Calculated properties

rSCAN predicts that Ac2ZnSn (space group Fm-3m) (+0.5% equibiaxial strain in (001)) has a DOS near EF (about ±0.2 eV) of 0.797 states/eV per atom and a mean magnitude of the group velocity on the Fermi surface of 3.976 10⁵ m/s. PBEsol predicts that Zr2PtNi (space group Amm2) (-0.75% biaxial strain in the (001) plane) has a DOS near EF (about ±0.2 eV) of 0.593 states/eV per atom, a mean magnitude of the group velocity on the Fermi surface of 3.493 10⁵ m/s, a strain energy of 1.656 meV/atom and a mean in-plane normal stress in the tension-positive convention of -1.990 GPa. r2SCAN gives CaHg2P2 (space group I4/mmm) a DOS near EF (about ±0.2 eV) of 0.393 states/eV per atom. PBE predicts that CaFeCoSb2 (space group I-4m2) (remark: not the ground state) has a DOS near EF (about ±0.2 eV) of 0.927 states/eV per atom, a spin polarization ratio near the Fermi energy of -13.70 % and a largest single-site spin moment (m_max) of 1.702 Bohr magnetons. LDA gives GaSbBr (space group P-3m1) (at the lattice parameters of GaSbI) a DOS near EF (about ±0.2 eV) of 0.456 states/eV per atom. PBE gives Ni (space group Fm-3m) a DOS near EF (about ±0.2 eV) of 1.695 states/eV per atom, a mean magnitude of the group velocity on the Fermi surface of 2.830 10⁵ m/s, a spin polarization ratio near the Fermi energy of -79.66 %, a G_VRH of 96.99 GPa, a Young's modulus (Voigt–Reuss–Hill average) of 250.5 GPa and an elastic tensor component C11 of 281.6 GPa. Experiment gives Ni (Fm-3m) a shear modulus of 77 GPa (approximate), a Young's modulus of 205 GPa (bulk) and a C11 of 246.5 GPa (cubic, single crystal, 298 K). PBEsol gives Ru5Ir (space group P-6m2) a DOS near EF (about ±0.2 eV) of 0.805 states/eV per atom. LDA gives TaWS3Se (space group P3m1) (-2% equibiaxial strain in (0001)) a DOS near EF (about ±0.2 eV) of 0.454 states/eV per atom. PBE predicts that Rb3In (space group Fm-3m) (pressurized to 6 GPa) has a DOS near EF (about ±0.2 eV) of 1.394 states/eV per atom and a mean magnitude of the group velocity on the Fermi surface of 2.712 10⁵ m/s. PBEsol predicts that Ti2HgN2 (space group P4mm) (pressurized to 15 GPa) has a DOS near EF (about ±0.2 eV) of 0.396 states/eV per atom. LAK predicts that face-centered cubic palladium (pressurized to 5 GPa) has a DOS near EF (about ±0.2 eV) of 2.120 states/eV per atom, a mean magnitude of the group velocity on the Fermi surface of 2.695 10⁵ m/s, a free-carrier plasma energy averaged over all directions of 6.786 eV and a directionally averaged resistivity–mean free path product of 5.018 10⁻¹⁶ Ω m². In experiments on Pd (Fm-3m) at ambient pressure, the plasma energy is 5.46 eV (Drude fit by eye to infrared optical constants). r2SCAN gives Cu3Pt (space group Fm-3m) a DOS near EF (about ±0.2 eV) of 0.296 states/eV per atom and a mean magnitude of the group velocity on the Fermi surface of 8.178 10⁵ m/s. LDA predicts that trizinc diphosphide (space group Pn-3m) (remark: doubtful) has a DOS near EF (about ±0.2 eV) of 0.148 states/eV per atom. PBEsol predicts that Ni2Cu3 (space group C2/m) (remark: doubtful) has a DOS near EF (about ±0.2 eV) of 0.753 states/eV per atom. PW91 predicts that YHfRu2 (space group P4/mmm) has a DOS near EF (about ±0.2 eV) of 0.412 states/eV per atom and a mean magnitude of the group velocity on the Fermi surface of 6.854 10⁵ m/s. PBE predicts that PdFe (space group R-3m) has a DOS near EF (about ±0.2 eV) of 0.829 states/eV per atom, a mean magnitude of the group velocity on the Fermi surface of 3.958 10⁵ m/s, a spin polarization ratio near the Fermi energy of -67.29 % and a largest single-site spin moment (m_max) of 2.926 Bohr magnetons. As measured, PdFe (CuAu (L1_0) type, ordered, P4/mmm) has an ordered moment of 2.9 μB (for Fe, extrapolated to 0 K, neutron diffraction and magnetization).